First-principles data

epsilon-FeSi (P213)
functional: hybrid DFT (HSE06)
calculated direct gap Eg,dir: 1.516 eV
experiment: smallest direct gap 0.08 eV (single crystal, 4.2 K, infrared reflectivity and THz spectroscopy)